Ce2CdO2Se2 (P42/nmc): calculated and measured properties

Volume: calculated: r2SCAN 21.61 Å³/atom | measured: 21.54 Å³/atom (293 K, diffraction)